At the HSE06+D3(BJ) level, PtSeTe (C2/m) (under +0.75% shear between [010] and [001]) shows a calculated band gap E<sub>g</sub> of 0.00 eV. According to CAM-B3LYP, LaTaO4 (Cmc21) (-1% uniaxial strain along [010]) has a calculated band gap E<sub>g</sub> of 8.09 eV. At the HSE12+SOC level, BaGaSi (Pmmm) shows a calculated band gap E<sub>g</sub> of 0.00 eV. According to r²SCAN+SOC, InB<sub>3</sub>Sb<sub>2</sub>As<sub>2</sub> (Cm) has a calculated band gap E<sub>g</sub> of 0.00 eV. At the HSE06 hybrid DFT level, Al2B6N5P3 (P3m1) shows a calculated band gap E<sub>g</sub> of 1.01 eV. At the WC level, the magnesium tin telluride MgSnTe<sub>2</sub> (P3m1) shows a calculated band gap E<sub>g</sub> of 1.23 eV. According to HSE06 hybrid DFT, the indium copper gallium oxide In<sub>2</sub>CuGa<sub>3</sub>O<sub>6</sub> (C2/m) ((001) in-plane biaxial strain of +1.5%) has a calculated band gap E<sub>g</sub> of 0.00 eV. At the MGGAC level, AgAl<sub>2</sub>O<sub>3</sub>Br (Cm) shows a calculated band gap E<sub>g</sub> of 1.73 eV. At the r²SCAN+SOC level, Sn2Pb3Se6 (C2) shows a calculated band gap E<sub>g</sub> of 0.19 eV. At the sX-LDA level, chalcopyrite MgSiAs<sub>2</sub> (-3% biaxial strain in (110), no Poisson relaxation) shows a calculated band gap E<sub>g</sub> of 1.33 eV. When unstrained MgSiAs2 (I-42d) is measured, the band gap is 1.83 eV. At the B3PW91 level, Sr<sub>4</sub>PoS<sub>3</sub> (Pm-3m) shows a calculated band gap E<sub>g</sub> of 3.40 eV. At the PBEsol+D4 level, Rb6OTe2 (P-3m1) shows a calculated band gap E<sub>g</sub> of 1.54 eV. According to DFT-LDA, CsKS (F-43m) has a calculated band gap E<sub>g</sub> of 1.92 eV. At the TASK level, the aluminum nitride AlN (P4<sub>2</sub>/mnm) ((110) in-plane biaxial strain of +1%) shows a calculated band gap E<sub>g</sub> of 5.38 eV. Measurements on unstrained AlN (phase not stated) find a band gap of 6.2 eV (298 K, second group's measurement, ±0.1 eV, optical absorption). According to HSE06 hybrid DFT, the barium copper phosphide BaCu<sub>4</sub>P<sub>2</sub> (Cmmm) has a calculated band gap E<sub>g</sub> of 0.00 eV. According to HSE06 hybrid DFT, VTaGe4 (C2/m) (at 10 GPa) has a calculated band gap E<sub>g</sub> of 0.00 eV.